Relaxed structures from a DFT study of P on Se's site in ZnSe (F-43m)

They can include metastable forms, forms that only their symmetry keeps from distorting, and reference structures, such as a clean host or a free molecule. Many lattices were held, and may come from another functional.

A supercell with the defect (1 P, 31 Se and 32 Zn atoms, charge -1), relaxed in r2SCAN:
64
Lattice="0 11.3337 0 -11.3337 0 0 0 0 11.3337" pbc="T T T"
Zn -5.684 -0.001 0.003
Zn -2.816 2.832 0.003
Zn -0.001 5.649 0.003
Zn -5.674 5.66 0.008
Zn -8.502 8.517 0.003
Zn -2.829 8.505 0.009
Zn -11.238 0.096 0.098
Zn -8.597 2.736 0.103
P -9.915 1.418 1.415
Se -4.247 1.418 1.416
Se -7.086 4.248 1.404
Se -1.409 4.246 1.429
Se -9.915 7.086 1.416
Se -4.249 7.085 1.415
Se -7.087 9.925 1.429
Se -1.41 9.924 1.402
Zn -8.597 0.1 2.739
Zn -11.233 2.736 2.739
Zn -2.816 0 2.834
Zn -5.684 2.832 2.834
Zn -8.502 5.65 2.834
Zn -2.828 5.659 2.827
Zn -5.675 8.506 2.827
Zn 0 8.518 2.834
Se -7.086 1.407 4.245
Se -1.408 1.431 4.243
Se -9.927 4.248 4.245
Se -4.248 4.251 4.248
Se -7.082 7.085 4.248
Se -1.415 7.086 4.247
Se -9.902 9.925 4.244
Se -4.248 9.919 4.247
Zn -5.674 0.004 5.663
Zn 0 -0.001 5.652
Zn -8.503 2.831 5.653
Zn -2.829 2.824 5.662
Zn -11.329 5.66 5.663
Zn -5.67 5.664 5.666
Zn -8.51 8.505 5.662
Zn -2.832 8.501 5.665
Se -9.915 1.418 7.084
Se -4.249 1.418 7.082
Se -7.083 4.251 7.083
Se -1.415 4.25 7.083
Se -9.916 7.085 7.082
Se -4.248 7.085 7.083
Se -7.083 9.919 7.083
Se -1.415 9.919 7.082
Zn -8.502 0 8.521
Zn -2.829 0.006 8.508
Zn -5.675 2.824 8.508
Zn 0 2.832 8.521
Zn -8.51 5.659 8.508
Zn -2.832 5.662 8.504
Zn -11.328 8.505 8.508
Zn -5.671 8.502 8.504
Se -7.087 1.431 9.923
Se -1.41 1.405 9.921
Se -9.902 4.247 9.922
Se -4.248 4.251 9.916
Se -7.083 7.086 9.916
Se -1.415 7.085 9.916
Se -9.928 9.924 9.921
Se -4.249 9.919 9.916

A supercell with the defect (1 P, 107 Se and 108 Zn atoms, charge -1), relaxed in r2SCAN:
216
Lattice="0 17.0006 0 -17.0006 0 0 0 0 17.0006" pbc="T T T"
Zn -11.358 -0.001 0
Zn -5.657 0.003 0.003
Zn -8.507 2.829 0.004
Zn -2.807 2.833 -0.001
Zn -0.001 5.642 0
Zn -11.346 5.655 0.01
Zn -5.664 5.665 0.001
Zn -14.171 8.493 0.004
Zn -8.501 8.499 0.002
Zn -2.83 8.498 0.001
Zn -16.998 11.343 0.003
Zn -11.336 11.337 0.001
Zn -5.666 11.334 0.002
Zn -14.167 14.193 -0.001
Zn -8.502 14.171 0.001
Zn -2.823 14.178 0.009
Zn -16.901 0.1 0.099
Zn -14.267 2.733 0.096
P -15.584 1.417 1.418
Se -9.924 1.417 1.417
Se -4.241 1.417 1.417
Se -12.757 4.243 1.402
Se -7.083 4.249 1.417
Se -1.412 4.245 1.43
Se -15.584 7.076 1.417
Se -9.916 7.084 1.415
Se -4.251 7.085 1.418
Se -12.752 9.917 1.417
Se -7.083 9.917 1.417
Se -1.415 9.918 1.417
Se -15.583 12.759 1.416
Se -9.915 12.75 1.418
Se -4.251 12.75 1.415
Se -12.755 15.589 1.43
Se -7.082 15.586 1.417
Se -1.41 15.59 1.402
Zn -14.267 0.095 2.734
Zn -16.906 2.734 2.734
Zn -8.507 0.004 2.83
Zn -2.807 -0.001 2.833
Zn -11.361 2.833 2.833
Zn -5.659 2.829 2.83
Zn -14.168 5.639 2.833
Zn -8.504 5.664 2.833
Zn -2.824 5.656 2.824
Zn -16.997 8.493 2.83
Zn -11.337 8.497 2.833
Zn -5.666 8.5 2.832
Zn -14.171 11.342 2.83
Zn -8.501 11.335 2.832
Zn -2.83 11.338 2.834
Zn -11.345 14.177 2.824
Zn -5.663 14.17 2.834
Zn 0 14.194 2.833
Se -12.757 1.402 4.244
Se -7.083 1.417 4.249
Se -1.411 1.43 4.245
Se -15.599 4.244 4.244
Se -9.919 4.248 4.248
Se -12.753 7.082 4.248
Se -15.584 9.917 4.249
Se -1.414 12.753 4.248
Se -15.57 15.589 4.245
Se -4.248 15.586 4.249
Se -4.25 4.252 4.251
Se -7.084 7.084 4.25
Se -1.417 7.083 4.251
Se -9.917 9.917 4.25
Se -4.249 9.918 4.25
Se -12.749 12.75 4.251
Se -7.083 12.751 4.251
Se -9.917 15.583 4.251
Zn 0 0 5.642
Zn -14.168 2.833 5.639
Zn -11.345 0.009 5.656
Zn -5.664 0 5.665
Zn -8.504 2.833 5.665
Zn -2.824 2.824 5.656
Zn -16.992 5.655 5.656
Zn -11.337 5.663 5.664
Zn -5.665 5.665 5.665
Zn -14.168 8.497 5.664
Zn -8.501 8.499 5.666
Zn -2.829 8.498 5.665
Zn -11.336 11.335 5.665
Zn -5.665 11.335 5.666
Zn 0 11.337 5.665
Zn -14.177 14.177 5.656
Zn -8.502 14.171 5.665
Zn -2.83 14.17 5.664
Se -15.584 1.417 7.076
Se -9.916 1.415 7.084
Se -4.25 1.418 7.085
Se -12.753 4.248 7.082
Se -7.084 4.251 7.084
Se -1.418 4.251 7.083
Se -15.586 7.084 7.084
Se -9.917 7.083 7.083
Se -4.25 7.084 7.084
Se -12.75 9.917 7.084
Se -7.083 9.918 7.084
Se -1.416 9.918 7.084
Se -15.582 12.75 7.085
Se -9.916 12.751 7.084
Se -4.249 12.751 7.084
Se -12.75 15.583 7.083
Se -7.083 15.585 7.084
Se -1.415 15.586 7.082
Zn -14.171 0.004 8.493
Zn -8.501 0.001 8.5
Zn -2.83 0.001 8.498
Zn -16.997 2.83 8.493
Zn -11.337 2.833 8.497
Zn -5.666 2.832 8.5
Zn -14.168 5.664 8.497
Zn -8.501 5.666 8.5
Zn -2.83 5.664 8.499
Zn -11.335 8.499 8.5
Zn -5.666 8.5 8.5
Zn 0.001 8.499 8.499
Zn -14.169 11.334 8.5
Zn -8.501 11.335 8.5
Zn -2.831 11.335 8.5
Zn -11.336 14.171 8.499
Zn -5.666 14.169 8.5
Zn 0.001 14.171 8.498
Se -12.752 1.417 9.917
Se -7.084 1.417 9.917
Se -1.415 1.417 9.918
Se -15.584 4.249 9.917
Se -9.917 4.25 9.917
Se -4.25 4.251 9.917
Se -12.75 7.084 9.917
Se -7.083 7.084 9.917
Se -1.416 7.084 9.917
Se -15.584 9.917 9.917
Se -9.916 9.917 9.917
Se -4.249 9.918 9.917
Se -12.75 12.751 9.917
Se -7.083 12.751 9.917
Se -1.416 12.751 9.917
Se -15.583 15.586 9.918
Se -9.916 15.584 9.917
Se -4.25 15.584 9.917
Zn -16.997 0.003 11.343
Zn -11.336 0 11.336
Zn -5.666 0.001 11.334
Zn -14.171 2.829 11.342
Zn -8.501 2.832 11.335
Zn -2.831 2.834 11.337
Zn -11.336 5.665 11.336
Zn -5.666 5.666 11.335
Zn 0 5.665 11.336
Zn -14.169 8.499 11.335
Zn -8.501 8.5 11.336
Zn -2.831 8.5 11.335
Zn -11.335 11.335 11.335
Zn -5.666 11.334 11.334
Zn 0.001 11.334 11.334
Zn -14.167 14.17 11.337
Zn -8.501 14.169 11.335
Zn -2.831 14.17 11.336
Se -4.251 1.416 12.749
Se -15.585 12.75 12.749
Se -15.584 1.417 12.759
Se -9.916 1.418 12.75
Se -1.415 4.249 12.752
Se -12.749 4.251 12.75
Se -7.083 4.251 12.751
Se -15.583 7.085 12.75
Se -9.917 7.084 12.751
Se -4.25 7.084 12.751
Se -12.75 9.917 12.751
Se -7.083 9.917 12.751
Se -1.416 9.917 12.751
Se -9.916 12.751 12.751
Se -4.25 12.75 12.75
Se -12.751 15.586 12.752
Se -7.083 15.584 12.751
Se -1.418 15.583 12.751
Zn -14.167 -0.001 14.193
Zn -8.502 0.001 14.171
Zn -2.823 0.009 14.177
Zn -11.345 2.824 14.177
Zn -5.663 2.834 14.17
Zn -0.001 2.833 14.193
Zn -14.177 5.655 14.178
Zn -8.502 5.664 14.172
Zn -2.831 5.664 14.17
Zn -11.337 8.498 14.172
Zn -5.666 8.5 14.17
Zn 0.001 8.498 14.171
Zn -14.167 11.337 14.17
Zn -8.501 11.335 14.17
Zn -2.831 11.336 14.17
Zn -16.991 14.178 14.177
Zn -11.337 14.17 14.17
Zn -5.665 14.17 14.17
Se -12.756 1.429 15.589
Se -7.082 1.417 15.586
Se -1.411 1.403 15.589
Se -15.571 4.244 15.589
Se -4.248 4.249 15.586
Se -9.918 4.25 15.583
Se -12.75 7.083 15.583
Se -7.083 7.084 15.584
Se -1.415 7.083 15.585
Se -15.584 9.918 15.586
Se -9.916 9.917 15.584
Se -4.25 9.917 15.584
Se -12.751 12.752 15.586
Se -7.083 12.751 15.584
Se -1.418 12.752 15.582
Se -15.597 15.59 15.589
Se -9.918 15.585 15.585
Se -4.249 15.583 15.582

A supercell with the defect (1 P, 31 Se and 32 Zn atoms, charge -1), relaxed in HSE06 with r2SCAN's correction to the forces for the k-mesh:
64
Lattice="0 11.401 0 -11.401 0 0 0 0 11.401" pbc="T T T"
Zn -5.718 0.001 0.002
Zn -2.833 2.849 0.002
Zn -5.707 5.694 0.008
Zn 0.001 5.682 0.002
Zn -8.553 8.568 0.002
Zn -2.845 8.556 0.009
Zn -11.306 0.095 0.098
Zn -8.647 2.754 0.098
P -9.974 1.426 1.425
Se -4.273 1.427 1.424
Se -7.127 4.274 1.412
Se -1.419 4.273 1.436
Se -9.974 7.128 1.424
Se -4.274 7.127 1.425
Se -7.128 9.982 1.436
Se -1.42 9.981 1.413
Zn -8.647 0.094 2.757
Zn -11.306 2.753 2.756
Zn -2.845 5.693 2.844
Zn -5.708 8.556 2.844
Zn -2.834 -0.001 2.852
Zn -5.718 2.849 2.85
Zn -8.552 5.683 2.851
Zn -0.001 8.567 2.852
Se -7.128 1.416 4.27
Se -1.42 1.438 4.271
Se -9.986 4.273 4.27
Se -4.274 4.276 4.274
Se -7.125 7.127 4.274
Se -1.423 7.127 4.275
Se -9.963 9.981 4.271
Se -4.275 9.978 4.275
Zn -5.708 0.007 5.696
Zn 0 0 5.684
Zn -8.552 2.849 5.685
Zn -2.845 2.842 5.696
Zn -11.394 5.693 5.696
Zn -5.704 5.697 5.699
Zn -8.559 8.556 5.696
Zn -2.849 8.552 5.699
Se -9.975 1.426 7.125
Se -4.274 1.426 7.125
Se -7.124 4.277 7.125
Se -1.423 4.276 7.125
Se -9.975 7.127 7.125
Se -4.274 7.127 7.125
Se -7.125 9.978 7.125
Se -1.423 9.978 7.124
Zn -8.553 0 8.57
Zn -2.845 0.006 8.558
Zn -5.707 2.843 8.558
Zn 0 2.848 8.57
Zn -8.558 5.694 8.558
Zn -2.848 5.698 8.555
Zn -11.395 8.556 8.558
Zn -5.704 8.553 8.555
Se -7.128 1.439 9.979
Se -1.419 1.415 9.979
Se -9.962 4.273 9.979
Se -4.273 4.277 9.976
Se -7.124 7.128 9.976
Se -1.423 7.127 9.976
Se -9.987 9.982 9.979
Se -4.274 9.978 9.976

A supercell with the defect (1 P, 31 Se and 32 Zn atoms, charge -1), relaxed in PBEsol with r2SCAN's correction to the forces for the k-mesh:
64
Lattice="0 11.2805 0 -11.2805 0 0 0 0 11.2805" pbc="T T T"
Zn -5.659 0 0.002
Zn -2.804 2.818 0.003
Zn -5.647 5.634 0.01
Zn 0 5.621 0.002
Zn -8.463 8.477 0.003
Zn -2.815 8.465 0.011
Zn -11.186 0.095 0.095
Zn -8.556 2.725 0.097
P -9.868 1.412 1.411
Se -4.229 1.412 1.409
Se -7.056 4.225 1.394
Se -1.401 4.225 1.423
Se -9.869 7.052 1.409
Se -4.228 7.052 1.41
Se -7.056 9.879 1.423
Se -1.4 9.881 1.394
Zn -8.554 0.094 2.728
Zn -11.187 2.726 2.727
Zn -2.803 0 2.821
Zn -5.659 2.819 2.821
Zn -8.462 5.621 2.821
Zn -2.815 5.632 2.815
Zn -5.648 8.466 2.815
Zn 0 8.477 2.821
Se -7.055 1.398 4.222
Se -1.4 1.428 4.22
Se -9.883 4.225 4.222
Se -4.229 4.23 4.228
Se -7.05 7.051 4.228
Se -1.407 7.053 4.228
Se -9.853 9.88 4.22
Se -4.228 9.874 4.228
Zn -5.647 0.007 5.637
Zn 0 0 5.622
Zn -8.463 2.818 5.623
Zn -2.815 2.811 5.636
Zn -11.274 5.633 5.636
Zn -5.644 5.636 5.64
Zn -8.469 8.465 5.636
Zn -2.819 8.462 5.64
Se -9.869 1.411 7.048
Se -4.228 1.412 7.05
Se -7.051 4.23 7.049
Se -1.407 4.231 7.05
Se -9.869 7.052 7.05
Se -7.05 9.873 7.05
Se -1.406 9.874 7.048
Se -4.229 7.052 7.05
Zn -8.463 0 8.479
Zn -2.815 0.006 8.468
Zn -5.648 2.811 8.469
Zn 0 2.818 8.479
Zn -8.469 5.633 8.469
Zn -2.818 5.636 8.466
Zn -11.274 8.466 8.468
Zn -5.644 8.462 8.466
Se -7.057 1.426 9.877
Se -1.401 1.397 9.877
Se -9.854 4.224 9.877
Se -4.228 4.231 9.871
Se -7.05 7.052 9.871
Se -1.407 7.052 9.871
Se -9.883 9.88 9.877
Se -4.228 9.873 9.871
